- delafossite copper indium oxide (R-3m, #166), -0.5% uniaxial strain along [1-100]: LDA volume 13.4 Å³/atom; vs lab value: unstrained CuInO2 (R-3m): volume = 13.60 Å³/atom (diffraction)
- hexagonal lanthanum(III) oxide (P-3m1, #164): LDA (remark: doubtful) mean electron mass 1.27 m_e
- sodium hafnium nitride (NaHf2N3) (P-3m1, #164): BEEF-vdW shear modulus (Hill average) 88.96 GPa, Young's modulus (Hill average) 220.3 GPa, elastic constant C11 373.7 GPa, elastic constant C12 106.1 GPa, elastic constant C13 38.78 GPa
- Mn3Co4Pt (P-4m2): PBEsol (remark: doubtful) volume 11.3 Å³/atom
- RbBrCl2 (R-3m), -2% biaxial strain in the (0001) plane: HSE06 strain normal to the (0001) plane 0.814 %
- Ga5Al3P5As3 (Pm): PBEsol energy of formation -0.24 eV/atom
- chalcopyrite magnesium germanium diphosphide, +2% biaxial strain in the (001) plane: HSE06 mean electron mass 0.35 m_e
- C22H18B2 (P2_1/c, #14), at 8 GPa: PET-OMat-S+D3(BJ) (machine-learned potential) volume 7.0 Å³/atom; vs lab value: C22H18B2 (P21/c) at ambient pressure: volume = 9.31 Å³/atom (108 K, diffraction)
- Hg3Zn5S7Se (P3m1): PET-MAD-S 1.6 (machine-learned potential) elastic constant C44 19.61 GPa, Poisson's ratio (Hill average) 0.340, longitudinal speed of sound in a polycrystal 4.074 km/s, transverse speed of sound in a polycrystal 2.007 km/s, elastic Debye temperature 238.5 K
- caesium bifluoride (P6_3/mmc, #194): SevenNet-0 (machine-learned potential) energy of formation -2.29 eV/atom; vs lab value: CsHF2 (I4/mcm): formation enthalpy = -904.2 kJ/mol (298 K)
- anatase-type stannic oxide (I4_1/amd, #141): HSE06 volume 13.5 Å³/atom; vs lab value: SnO2 (P42/mnm): volume = 11.91 Å³/atom (diffraction)
- hafnium zirconium palladium germanide (Hf3ZrPd4Ge4) (Cm, #8), -1% uniaxial strain along [100]: r2SCAN density of states within about 0.4 eV of the Fermi level 0.239 states/eV per atom, energy relative to the unstrained cell 0.943 meV/atom, uniaxial stress, positive in tension -1.726 GPa